When lead zirconium tin oxide (Pb2ZrSnO6) (space group P4/mmm) is calculated with SCAN (remark: doubtful: it includes the strain energy of another functional's geometry), the formation energy is -2.12 eV/atom.
When strontium titanium molybdenum oxide (Sr2TiMoO6) (space group I4/m) (under biaxial strain of +2% in the (110) plane) is calculated with MACE-MPA-0 (machine-learned potential), the volume is 13.1 Å³/atom.
We ran GGA-PBE on LaYO3 (space group P3m1) and found that its static dielectric constant is 24.1. Measurements on LaYO3 (Pnma) find a static permittivity of 29 (film, La2O3 and Y2O3 combined 1:1).
We ran PBE+D3(BJ) on magnesium oxide (MgO) (space group Fm-3m) and found that its electron effective mass is 0.35 m_e.
We ran GGA-PBE on NbSi5C6 (space group P3m1) (under biaxial strain of +0.8% in the (0001) plane) and found that its density of states within about 0.4 eV of the Fermi level is 0.193 states/eV per atom.
We ran GGA-PBE on PdAuSn8 (space group C222) (+1.5% biaxial strain in the (100) plane) and found that its volume is 25.9 Å³/atom.
We ran PET-OMat-S (machine-learned potential) on TiSiC2 (space group P3m1) and found that its bulk modulus is 175 GPa.
When purple plague (AuAl2) (space group Fm-3m) is calculated with BLYP, the volume is 19.3 Å³/atom. As measured, it has a volume of 18.00 Å³/atom (diffraction).